DFT results

formula  space group  system  theory  result  expt.
Cs3Mn2Br7  I4/mmm, #139  -  r2SCAN+rVV10  site magnetic moment (max.) 4.44 μB; μ_0M_s 0.00 T; ferromagnetic stabilization energy relative to the lowest competing magnetic order -49 meV per magnetic atom  -
Zr5Te8  R-3m, #166  -  r2SCAN+rVV10  E_f -1.04 eV/atom  -
ZrNbGa  I4/mmm  -  r2SCAN  K_0 139 GPa  -
zinc cyanamide (ZnCN2)  R-3m, #166  -  G0W0@r2SCAN  calculated E_g (G0W0) 4.09 eV  ZnCN2 (I-42d): band gap = 4.32 eV (indirect gap)
SrCaSn  Pnma  -  r2SCAN  absolute CBM offset between spin channels 0.00 eV; energy of the next band above the CBM at the same k-point, relative to the CBM 0.85 eV; minimum splitting between the top two valence bands near the VBM 0.19 eV; minimum eigenvalue of the hole effective-mass tensor 0.23 mₑ; maximum eigenvalue of the hole effective-mass tensor 1.97 mₑ; energy separation between the VBM and the opposite-spin valence band edge 0.00 eV  -
Ti2GaN  P63/mmc, #194  -  r2SCAN  D_calc 5.78 g/cm3; cohesive energy per atom 5.57 eV/atom; density of states at the Fermi energy 0.407 per eV per atom  density = 5.75 g/cm³ (hexagonal, calculated from lattice parameters)
KPt2S3  R-3m, #166  -  HSE06  calculated minimum direct energy gap 2.08 eV  -
chalcopyrite magnesium silicon phosphide  -  -  the study of doping limits (r2SCAN+rVV10, against HSE06's band edges)  depth of the n-type pinning level below the bottom of the conduction band -0.46 eV; p-type doping limit above the VBM 0.30 eV; larger of the doping-limit offsets E_C − E_lim(n) and E_lim(p) − E_V 0.30 eV  -
Y2N  R-3m  no spin  rev-vdW-DF2  D_calc 5.15 g/cm3; density of states at the Fermi energy 0.706 per eV per atom  -
orthorhombic perovskite magnesium titanate  -  -  r2SCAN  D_calc 4.06 g/cm3; formation energy with respect to competing phases 81 meV/atom; cohesive energy per atom 6.14 eV/atom  MgTiO3 (R-3): density = 3.85 g/cm³
Tl3BS3  P21/m, #11  -  r2SCAN+rVV10  elongation of the Wulff shape 1.01; degree of flatness of the equilibrium particle shape 1.44; Wulff area fraction of the main facet family 43 %; average surface energy γ_avg of the Wulff particle 0.285 J/m2; formation energy of a 5 nm nanoparticle -0.452 eV/atom; Wadell sphericity of the Wulff polyhedron 0.90  -
Ti3W  P21/m, #11  -  r2SCAN  rigidity modulus 47 GPa; modulus of elasticity 127 GPa  -